| compound | symmetry | theory | remark | result | measured |
|---|---|---|---|---|---|
| ScPt2Zn | No. 139 | r²SCAN | metallic, and in good metals electrons carry most of the heat | electronic thermal conductivity by Wiedemann Franz at 300 K 95 W/(m K); bulk over shear modulus 2.43; longitudinal sound speed 4.50 km/s; transverse sound speed 2.32 km/s; mean sound speed 2.60 km/s; Debye temperature 310 K; minimum lattice thermal conductivity 0.81 W/(m K) | - |
| Ni3Ga2Al | No. 123 | r²SCAN | metallic, and in good metals electrons carry most of the heat | electronic thermal conductivity by Wiedemann Franz at 300 K 81 W/(m K); bulk over shear modulus 2.88; longitudinal sound speed 5.70 km/s; transverse sound speed 2.78 km/s; mean sound speed 3.12 km/s; Debye temperature 408 K; minimum lattice thermal conductivity 1.2 W/(m K) | - |
| Mg2PdPt | No. 139 | r²SCAN | metallic, and in good metals electrons carry most of the heat | electronic thermal conductivity by Wiedemann Franz at 300 K 230 W/(m K); bulk over shear modulus 2.45; longitudinal sound speed 4.46 km/s; transverse sound speed 2.29 km/s; mean sound speed 2.57 km/s; Debye temperature 306 K; minimum lattice thermal conductivity 0.81 W/(m K) | - |
| EuBe13 | Fm-3c | r²SCAN | metallic, and in good metals electrons carry most of the heat | electronic thermal conductivity by Wiedemann Franz at 300 K (PBEsol) 41 W/(m K); bulk over shear modulus 0.82; longitudinal sound speed 9.08 km/s; transverse sound speed 6.19 km/s; mean sound speed 6.75 km/s; Debye temperature 941 K; minimum lattice thermal conductivity 2.6 W/(m K) | Debye temperature 835 K (roughly, from the low-temperature heat capacity, on a single crystal) |
| Ti3C2 | No. 12 | r²SCAN | metallic, and in good metals electrons carry most of the heat | electronic thermal conductivity by Wiedemann Franz at 300 K 41 W/(m K); bulk over shear modulus 1.38; longitudinal sound speed 8.84 km/s; transverse sound speed 5.37 km/s; mean sound speed 5.93 km/s; Debye temperature 768 K; minimum lattice thermal conductivity 2.1 W/(m K) | - |
| Ta5Mo3 | No. 123 | r²SCAN | metallic, and in good metals electrons carry most of the heat | electronic thermal conductivity by Wiedemann Franz at 300 K 63 W/(m K); bulk over shear modulus 3.72; longitudinal sound speed 4.60 km/s; transverse sound speed 2.05 km/s; mean sound speed 2.31 km/s; Debye temperature 268 K; minimum lattice thermal conductivity 0.73 W/(m K) | - |
| Cu3AlS4 | No. 121 | r²SCAN | metallic, and in good metals electrons carry most of the heat | electronic thermal conductivity by Wiedemann Franz at 300 K 19 W/(m K); bulk over shear modulus 3.68; longitudinal sound speed 5.49 km/s; transverse sound speed 2.45 km/s; mean sound speed 2.77 km/s; Debye temperature 315 K; minimum lattice thermal conductivity 0.85 W/(m K) | - |
| HfBeSi | P63/mmc | r²SCAN | metallic, and in good metals electrons carry most of the heat | electronic thermal conductivity by Wiedemann Franz at 300 K 57 W/(m K); bulk over shear modulus 1.21; longitudinal sound speed 6.15 km/s; transverse sound speed 3.86 km/s; mean sound speed 4.25 km/s; Debye temperature 525 K; minimum lattice thermal conductivity 1.3 W/(m K) | - |
| HoPtGa | No. 62 | r²SCAN | metallic, and in good metals electrons carry most of the heat | electronic thermal conductivity by Wiedemann Franz at 300 K 22 W/(m K); bulk over shear modulus 3.61; longitudinal sound speed 3.74 km/s; transverse sound speed 1.68 km/s; mean sound speed 1.89 km/s; Debye temperature 211 K; minimum lattice thermal conductivity 0.55 W/(m K) | - |
| YScAl4 | No. 216 | r²SCAN | metallic, and in good metals electrons carry most of the heat | electronic thermal conductivity by Wiedemann Franz at 300 K 33 W/(m K); bulk over shear modulus 1.28; longitudinal sound speed 7.22 km/s; transverse sound speed 4.47 km/s; mean sound speed 4.93 km/s; Debye temperature 548 K; minimum lattice thermal conductivity 1.3 W/(m K) | - |
| LaPtP | No. 194 | r²SCAN | metallic, and in good metals electrons carry most of the heat | electronic thermal conductivity by Wiedemann Franz at 300 K 18 W/(m K); bulk over shear modulus 2.48; longitudinal sound speed 4.45 km/s; transverse sound speed 2.28 km/s; mean sound speed 2.55 km/s; Debye temperature 274 K; minimum lattice thermal conductivity 0.65 W/(m K) | - |
| CaPdIn4 | Cmcm | r²SCAN | metallic, and in good metals electrons carry most of the heat | electronic thermal conductivity by Wiedemann Franz at 300 K 46 W/(m K); bulk over shear modulus 2.25; longitudinal sound speed 3.70 km/s; transverse sound speed 1.96 km/s; mean sound speed 2.19 km/s; Debye temperature 227 K; minimum lattice thermal conductivity 0.51 W/(m K) | - |
| purple plague (AuAl2) | Fm-3m | r²SCAN | metallic, and in good metals electrons carry most of the heat | electronic thermal conductivity by Wiedemann Franz at 300 K 120 W/(m K); bulk over shear modulus 2.80; longitudinal sound speed 4.79 km/s; transverse sound speed 2.36 km/s; mean sound speed 2.65 km/s; Debye temperature 300 K; minimum lattice thermal conductivity 0.77 W/(m K) | Debye temperature 297 K (CaF2 type, calorimetric, from 1.4-4.2 K heat capacity, low-temperature calorimetry) |
| MgNb3Ru4 | I4/mmm | r²SCAN | metallic, and in good metals electrons carry most of the heat | electronic thermal conductivity by Wiedemann Franz at 300 K 15 W/(m K); bulk over shear modulus 2.29; longitudinal sound speed 6.15 km/s; transverse sound speed 3.23 km/s; mean sound speed 3.61 km/s; Debye temperature 432 K; minimum lattice thermal conductivity 1.1 W/(m K) | - |
| HoRh2Ge2 | No. 139 | r²SCAN | metallic, and in good metals electrons carry most of the heat | electronic thermal conductivity by Wiedemann Franz at 300 K 26 W/(m K); bulk over shear modulus 2.11; longitudinal sound speed 4.95 km/s; transverse sound speed 2.67 km/s; mean sound speed 2.98 km/s; Debye temperature 343 K; minimum lattice thermal conductivity 0.86 W/(m K) | - |
| TiNi2Cu | No. 59 | r²SCAN | metallic, and in good metals electrons carry most of the heat | electronic thermal conductivity by Wiedemann Franz at 300 K 52 W/(m K); bulk over shear modulus 2.71; longitudinal sound speed 5.99 km/s; transverse sound speed 2.98 km/s; mean sound speed 3.34 km/s; Debye temperature 437 K; minimum lattice thermal conductivity 1.3 W/(m K) | - |
| Zr7As4 | No. 12 | r²SCAN | metallic, and in good metals electrons carry most of the heat | electronic thermal conductivity by Wiedemann Franz at 300 K (PBEsol) 6.3 W/(m K); bulk over shear modulus 2.18; longitudinal sound speed 5.50 km/s; transverse sound speed 2.93 km/s; mean sound speed 3.28 km/s; Debye temperature 360 K; minimum lattice thermal conductivity 0.86 W/(m K) | - |
| TiTa4 | No. 166 | r²SCAN | metallic, and in good metals electrons carry most of the heat | electronic thermal conductivity by Wiedemann Franz at 300 K (PBEsol) 19 W/(m K); bulk over shear modulus 3.56; longitudinal sound speed 4.15 km/s; transverse sound speed 1.87 km/s; mean sound speed 2.11 km/s; Debye temperature 241 K; minimum lattice thermal conductivity 0.64 W/(m K) | - |
| FeSi-type ZrSb | - | r²SCAN | metallic, and in good metals electrons carry most of the heat | electronic thermal conductivity by Wiedemann Franz at 300 K 32 W/(m K); bulk over shear modulus 1.83; longitudinal sound speed 4.96 km/s; transverse sound speed 2.79 km/s; mean sound speed 3.10 km/s; Debye temperature 326 K; minimum lattice thermal conductivity 0.73 W/(m K) | - |
| Ir5Sn7 | No. 107 | r²SCAN | metallic, and in good metals electrons carry most of the heat | electronic thermal conductivity by Wiedemann Franz at 300 K 12 W/(m K); bulk over shear modulus 2.29; longitudinal sound speed 4.45 km/s; transverse sound speed 2.34 km/s; mean sound speed 2.61 km/s; Debye temperature 287 K; minimum lattice thermal conductivity 0.69 W/(m K) | - |
| La2NiCu3 | Pmm2 | r²SCAN | metallic, and in good metals electrons carry most of the heat | electronic thermal conductivity by Wiedemann Franz at 300 K 21 W/(m K); bulk over shear modulus 6.16; longitudinal sound speed 3.59 km/s; transverse sound speed 1.31 km/s; mean sound speed 1.49 km/s; Debye temperature 163 K; minimum lattice thermal conductivity 0.47 W/(m K) | - |
| MgZr2Rh | P4mm | r²SCAN | metallic, and in good metals electrons carry most of the heat | electronic thermal conductivity by Wiedemann Franz at 300 K 38 W/(m K); bulk over shear modulus 1.77; longitudinal sound speed 5.10 km/s; transverse sound speed 2.90 km/s; mean sound speed 3.22 km/s; Debye temperature 355 K; minimum lattice thermal conductivity 0.83 W/(m K) | - |
| TmOs2 | No. 194 | r²SCAN | metallic, and in good metals electrons carry most of the heat | electronic thermal conductivity by Wiedemann Franz at 300 K 9.1 W/(m K); bulk over shear modulus 4.53; longitudinal sound speed 4.18 km/s; transverse sound speed 1.72 km/s; mean sound speed 1.95 km/s; Debye temperature 224 K; minimum lattice thermal conductivity 0.63 W/(m K) | - |
| V4Al3 | No. 139 | r²SCAN | metallic, and in good metals electrons carry most of the heat | electronic thermal conductivity by Wiedemann Franz at 300 K 37 W/(m K); bulk over shear modulus 1.57; longitudinal sound speed 7.70 km/s; transverse sound speed 4.52 km/s; mean sound speed 5.01 km/s; Debye temperature 616 K; minimum lattice thermal conductivity 1.6 W/(m K) | - |
| TbAgSn | No. 186 | r²SCAN | metallic, and in good metals electrons carry most of the heat | electronic thermal conductivity by Wiedemann Franz at 300 K 23 W/(m K); bulk over shear modulus 1.71; longitudinal sound speed 3.95 km/s; transverse sound speed 2.27 km/s; mean sound speed 2.52 km/s; Debye temperature 261 K; minimum lattice thermal conductivity 0.57 W/(m K) | - |
| Y4SiSe2S | No. 10 | r²SCAN | metallic, and in good metals electrons carry most of the heat | electronic thermal conductivity by Wiedemann Franz at 300 K 31 W/(m K); bulk over shear modulus 1.54; longitudinal sound speed 5.45 km/s; transverse sound speed 3.21 km/s; mean sound speed 3.56 km/s; Debye temperature 369 K; minimum lattice thermal conductivity 0.80 W/(m K) | - |
| W2C (ditungsten carbide) | No. 162 | r²SCAN | metallic, and in good metals electrons carry most of the heat | electronic thermal conductivity by Wiedemann Franz at 300 K 16 W/(m K); bulk over shear modulus 2.05; longitudinal sound speed 5.89 km/s; transverse sound speed 3.20 km/s; mean sound speed 3.57 km/s; Debye temperature 458 K; minimum lattice thermal conductivity 1.3 W/(m K) | W2C (phase not stated): Debye temperature 330 K |
| NiCuSb | F-43m | r²SCAN | metallic, and in good metals electrons carry most of the heat | electronic thermal conductivity by Wiedemann Franz at 300 K 100 W/(m K); bulk over shear modulus 3.95; longitudinal sound speed 4.48 km/s; transverse sound speed 1.95 km/s; mean sound speed 2.20 km/s; Debye temperature 259 K; minimum lattice thermal conductivity 0.73 W/(m K) | - |
| TaNbWMo | No. 99 | r²SCAN | metallic, and in good metals electrons carry most of the heat | electronic thermal conductivity by Wiedemann Franz at 300 K 150 W/(m K); bulk over shear modulus 3.02; longitudinal sound speed 5.04 km/s; transverse sound speed 2.42 km/s; mean sound speed 2.72 km/s; Debye temperature 316 K; minimum lattice thermal conductivity 0.84 W/(m K) | - |
| ordered TiIn0.5Al0.5 | No. 123 | r²SCAN | metallic, and in good metals electrons carry most of the heat | electronic thermal conductivity by Wiedemann Franz at 300 K 37 W/(m K); bulk over shear modulus 1.52; longitudinal sound speed 6.00 km/s; transverse sound speed 3.55 km/s; mean sound speed 3.93 km/s; Debye temperature 451 K; minimum lattice thermal conductivity 1.1 W/(m K) | - |
| CaRhSn2 | No. 63 | r²SCAN | metallic, and in good metals electrons carry most of the heat | electronic thermal conductivity by Wiedemann Franz at 300 K 38 W/(m K); bulk over shear modulus 1.95; longitudinal sound speed 4.23 km/s; transverse sound speed 2.33 km/s; mean sound speed 2.60 km/s; Debye temperature 276 K; minimum lattice thermal conductivity 0.63 W/(m K) | - |
| Mg2Pt6B | Fm-3m | r²SCAN | metallic, and in good metals electrons carry most of the heat | electronic thermal conductivity by Wiedemann Franz at 300 K 37 W/(m K); bulk over shear modulus 3.21; longitudinal sound speed 4.32 km/s; transverse sound speed 2.03 km/s; mean sound speed 2.28 km/s; Debye temperature 277 K; minimum lattice thermal conductivity 0.78 W/(m K) | - |